Calculated properties

| Compound | Space group | Case | Method | Result | experimental value |
|---|---|---|---|---|---|
| CuVO3 | Im-3 | +1.6% biaxial strain in the (111) plane | TPSS | density of states N(E) averaged over approximately EF ± 0.4 eV 0.692 states/eV per atom | - |
| FeCr₂S₄ | Fd-3m | uniaxial strain ∥ [001]: -0.5% | PBEsol | density of states N(E) averaged over approximately EF ± 0.4 eV 0.520 states/eV per atom; spin polarization around the Fermi energy 78.02 %; largest single-site spin moment (m_max) 2.797 μ_B; E_strained − E_unstrained 0.163 meV atom⁻¹; uniaxial normal stress (compression negative) -0.504 GPa | unstrained FeCr2S4 (Fd-3m): ordered moment = 4.2 μB (powder, for Fe, neutron diffraction) |